Computed values

Sb2As2TeSe5 [Cm]; rVV10; ΔE_f -0.13 eV atom⁻¹
tetragonal ZrTa2Hf3 [No. 123]; DFT (PBEsol); wavenumber of the lowest-lying optical phonon at the Brillouin zone centre (negative if imaginary) 58.76 cm^-1
monoclinic Sn3S4Se2 [No. 12]; r2SCAN+rVV10; calculated band gap 1.17 eV
orthorhombic MgZnTe2 [No. 31]; r2SCAN meta-GGA; wavenumber of the lowest-lying optical phonon at the Brillouin zone centre (negative if imaginary) 40.98 cm^-1; average lattice thermal conductivity at 300 K 9.454 W/(m·K); isotopically pure lattice thermal conductivity κ_pure at 300 K, averaged over x, y and z 9.781 W/(m·K)
monoclinic Sc5YN6 [No. 10]; DFT (PBEsol); modulus of rigidity (Hill average) 154.9 GPa; Young's modulus (Voigt–Reuss–Hill average) 370.3 GPa; polycrystalline Poisson's ratio ν (Hill average) 0.195; polycrystalline P-wave velocity 9.318 km s⁻¹; speed of sound (shear waves, polycrystal) 5.733 km s⁻¹; elastic Debye temperature θ_D 830.1 K
tetragonal VMnGa [No. 107]; DFT (PBEsol); C13 143.9 GPa; C33 285.5 GPa; C44 93.69 GPa; polycrystalline Poisson's ratio ν (Hill average) 0.297; polycrystalline P-wave velocity 6.421 km s⁻¹; speed of sound (shear waves, polycrystal) 3.448 km s⁻¹
tetragonal Ti4ZrRh [No. 123], on the lattice of Hf4ZrRh; HSE06 hybrid DFT; D(E) averaged from about 0.2 eV below to about 0.2 eV above E_F 0.752 states/eV per atom
monoclinic Ag3NbS2TeSe [No. 8], -2% biaxial strain in the (001) plane; HSE06 hybrid DFT; calculated band gap 2.05 eV
tetragonal ScMnAu4 [No. 123]; r2SCAN meta-GGA; D(E) averaged from about 0.4 eV below to about 0.4 eV above E_F 0.334 states/eV per atom; spin polarisation near the Fermi level 0.97 %; highest spin moment of any atom 4.279 μB
monoclinic Na2BiInTe4 [No. 10]; SevenNet-0 (machine-learned potential) (remark: without LO-TO splitting); ω_max(Γ) 133 cm^-1
tetragonal Cd5S3Te2 [No. 119], -1.5% uniaxial strain along [001]; Stillinger-Weber (force field); wavenumber of the lowest-lying optical phonon at the Brillouin zone centre (negative if imaginary) 51.68 cm^-1
hexagonal CsCaCO3F [No. 187]; G0W0+BSE; binding energy E_b of the lowest-energy direct exciton 1.801 eV; real part of the complex refractive index at 589 nm with excitonic effects 1.653
trigonal Na2PdC2 [No. 164]; r2SCAN meta-GGA; mean atomic volume 17.8 Å³ per atom
Pb6STe5 [P-3m1]; HSE06 hybrid DFT; calculated lowest direct band-gap energy E_dir 1.075 eV
hexagonal PdSn [No. 194]; HSE06 hybrid DFT; mean atomic volume 20.0 Å³ per atom; vs observed: PdSn (Pnma): volume 18.74 Å³/atom (diffraction)
AgAl4 [R-3m]; DFT (PBEsol); resistivity ρ at 300 K 5.0 micro-ohm cm
Cu3Au-type NbIr3, +3% uniaxial strain along [110]; r2SCAN meta-GGA; wavenumber of the lowest-lying optical phonon at the Brillouin zone centre (negative if imaginary) 111.2 cm^-1
tetragonal CuIn3P2Te2 [No. 115]; PET-MAD-S 1.6 (machine-learned potential); ΔE_f -0.36 eV atom⁻¹
PdAu [R-3m]; BEEF-vdW; D(E) averaged from about 0.4 eV below to about 0.4 eV above E_F 0.835 states/eV per atom
monoclinic InGaN2 [No. 10]; DFT (PBEsol); ΔE_f 0.07 eV atom⁻¹
orthorhombic TiAgGa [No. 38], on the lattice of ScAgGa; r2SCAN+SOC; D(E) averaged from about 0.4 eV below to about 0.4 eV above E_F 0.824 states/eV per atom
tetragonal CaRhMnSi2 [No. 119]; r2SCAN meta-GGA; mean atomic volume 16.6 Å³ per atom
rock-salt calcia; DFT-LDA; calculated band gap 3.45 eV; vs observed: band gap 7.0 eV (NaCl type, approximate value)
alpha-PbO2-type stannic oxide [No. 60]; DFT (PBEsol) (remark: without LO-TO splitting); ω_max(Γ) 713 cm^-1; vs observed: SnO2 (rutile, P42/mnm): highest zone-centre phonon 777 cm⁻¹ (single crystal, B2g mode)